Q: What does HSE06+D3(BJ) give for C6H6N4O2 [P-1] ((100)-plane biaxial strain: +2%, cell clamped out of plane)?
A: The calculated E_g^dir is 4.016 eV.

Task: estimate the SCAN result for Cu4InGaAl2S8 [Amm2] (remark: doubtful: it includes the strain energy of another functional's geometry).
Answer: ΔH_f -0.82 eV atom⁻¹

Task: estimate the r2SCAN result for Cd4MgHgBe2Te8 [Imm2] (+2.4% shear strain between [001] and [010]).
Answer: m_h* (harmonic average over directions) 0.265 m_e, energy difference ΔE with respect to the unstrained lattice 1.358 meV/atom and shearing stress (τ) 0.575 GPa

Task: estimate the N12 result for KP6 [Pm-3m].
Answer: volume per atom 26.1 Å³ per atom

Experimentally, PdF2 (P42/mnm) has a formation enthalpy of -495 kJ/mol (at 298 K, by solution calorimetry).
Q: What does vdW-DF2 give for PdF2 [Fm-3m]?
A: The ΔH_f is -1.20 eV atom⁻¹.

Q: What does PET-MAD-S 1.6 (machine-learned potential) give for YCu4Al2 [I4/mmm]?
A: The minimum optical phonon frequency ω_min at the Γ point (imaginary modes negative) is 112.7 cm^-1.

When unstrained FeB (Pnma) is measured, the ordered moment is 1.1 μB (for Fe, 4 K, magnetisation).
Task: estimate the r2SCAN-L result for FeB [Cmcm] (+0.5% [010] uniaxial strain).
Answer: density of states N(E) averaged over approximately E_F ± 0.2 eV 0.718 states/eV per atom, average Fermi velocity 2.961 10⁵ m/s, spin polarization near E_F -43.18 % and maximum spin magnetic moment on a single atom 1.487 μ_B

Q: What does r2SCAN give for Ca3HfTiO7 [I4mm]?
A: The volume per atom is 13.0 Å³ per atom.

Q: What does SevenNet-0+D3(BJ) (machine-learned potential) give for In3PAs2 [I-4m2]?
A: The bulk modulus B_0 is 56 GPa.

Task: estimate the rev-vdW-DF2 result for W3S2Se4 [P3m1] (+1.5% uniaxial strain along [11-20]).
Answer: average electron effective mass 0.43 m_e

Q: What does LC-ωPBE give for BaLaO6I [P312]?
A: The calculated E_g^dir is 9.219 eV.

Task: estimate the M05-2X result for Mg2C [Fm-3m].
Answer: calculated VBM–CBM gap 3.83 eV

Experimentally, MgCO3 (R-3c) has a density of 3.05 g/cm³ (magnesite, approximate, natural mineral) and a = 4.633, c = 15.016 Å (magnesite).
Q: What does PBEsol give for magnesite (MgCO3)?
A: The mass density is 3.016 g cm⁻³, the ⟨d_NN⟩ is 1.454 Å, the lattice parameter along the a axis is 4.648 Å, the length of lattice vector c is 14.88 Å and the average distance from the Mg site to its 6 nearest neighbors is 2.098 Å.

Task: estimate the r2SCAN result for V3GeN [Cmcm] ((001) in-plane biaxial strain of +3.6%).
Answer: density of states N(E) averaged over approximately E_F ± 0.2 eV 0.721 states/eV per atom, energy difference ΔE with respect to the unstrained lattice 23.61 meV/atom and direction-averaged in-plane stress σ_ip (positive for tension) 8.911 GPa

As measured, unstrained ZrCo2 (Fd-3m) has a volume of 13.89 Å³/atom (diffraction).
Q: What does EAM (force field) give for C15 ZrCo2 ((001) in-plane biaxial strain of +1%)?
A: The volume per atom is 14.0 Å³ per atom.

Task: estimate the vdW-DF-cx result for YSc2As3 [I4/mmm] (at the lattice parameters of YSc2Sb3).
Answer: density of states N(E) averaged over approximately E_F ± 0.2 eV 0.110 states/eV per atom

Q: What does SOGGA give for HgCdSeTe [P-4m2] (33% unlike-species pairs, Pmm2 ordering)?
A: The calculated VBM–CBM gap is 0.00 eV.

Q: What does HSE06 give for Fe7Pd [I4/mmm] (remark: doubtful: it relaxed to a cell whose proportions differ from the given one's by over 8%)?
A: The density of states N(E) averaged over approximately E_F ± 0.2 eV is 0.208 states/eV per atom, the spin polarization near E_F is 12.84 % and the maximum spin magnetic moment on a single atom is 3.362 μ_B.

Q: What does MS1 give for IrCoAl2 [P4/mmm] ((001) in-plane biaxial strain of +3%)?
A: The magnetic moment per atom is 0.10 μB/atom.

Task: estimate the rVV10 result for TaTi2S2Se4 [Cm] ((001) in-plane biaxial strain of -1%).
Answer: volume per atom 21.5 Å³ per atom

Task: estimate the PET-OMat-S (machine-learned potential) result for Sc4CoCu3 [Pmm2].
Answer: ΔH_f -0.26 eV atom⁻¹

Experiment gives NbSi2 (P6222) a shear modulus of 153.2 GPa (single crystal, resonant ultrasound spectroscopy), a Young's modulus of 362.8 GPa and a Poisson's ratio of 0.18 (295 K, resonant ultrasound).
Q: What does PBEsol give for hexagonal NbSi2?
A: The density of states N(E) averaged over approximately E_F ± 0.2 eV is 0.391 states/eV per atom, the shear modulus (VRH average) is 149.4 GPa, the aggregate Young's modulus Y (VRH) is 354.3 GPa, the total energy with respect to the P6422 structure is 0.00 meV/atom, the Poisson's ratio (Hill) is 0.185 and the longitudinal sound velocity v_l (polycrystalline) is 8.212 km s⁻¹.

Task: estimate the r2SCAN+D4 result for C2H4S2 [Pna2_1] (+0.75% shear, axes [010] and [100]) (remark: doubtful: the cell may not be fully relaxed).
Answer: energy difference ΔE with respect to the unstrained lattice 0.068 meV/atom

Q: What does PBEsol give for CoGaGe [Pnma]?
A: The ΔH_f is -0.24 eV atom⁻¹.

Measurements on Lu2V2O7 (Fd-3m) at ambient pressure find an ordered moment of 0.97 μB (powder, for V, 5 K, SQUID saturation moment per V).
Q: What does revTPSS give for pyrochlore Lu2V2O7 [Fd-3m] (at 4 gigapascals)?
A: The density of states N(E) averaged over approximately E_F ± 0.4 eV is 0.320 states/eV per atom, the spin polarization near E_F is 99.19 % and the maximum spin magnetic moment on a single atom is 0.969 μ_B.

In experiments on C22F14 (C2/m) at ambient pressure, the volume is 12.50 Å³/atom (diffraction).
Task: estimate the PET-OMAD-S+D3(BJ) (machine-learned potential) result for C22F14 [C2/m] (at 2 gigapascals).
Answer: volume per atom 11.1 Å³ per atom

When C6H4N2O4 (P21/c) at ambient pressure is measured, the volume is 10.42 Å³/atom (diffraction).
Q: What does r2SCAN+D3(BJ) give for C6H4N2O4 [P2_1/c] (at 4.5 gigapascals)?
A: The volume per atom is 8.6 Å³ per atom.

Task: estimate the mBEEF result for MgCo2Sn [P4/mmm].
Answer: ΔH_f -0.04 eV atom⁻¹

Task: estimate the r2SCAN result for Ca8Ni3Pt [Pm].
Answer: shortest bond length from Ni to its first coordination sphere 2.344 Å and maximum first-shell Ni–neighbour separation r_max 2.531 Å

Task: estimate the r2SCAN result for CdOsF6 [R-3].
Answer: magnetic moment per atom 0.25 μB/atom

Task: estimate the PBEsol result for PbMgSn2SeS3 [Cm] (at the lattice parameters of PbCdSn2SeS3).
Answer: ⟨d_NN⟩ 2.718 Å and average distance from the Mg site to its 6 nearest neighbors 2.714 Å

Q: What does PBEsol give for VAgCd2 [P4/mmm]?
A: The ΔH_f is 0.22 eV atom⁻¹.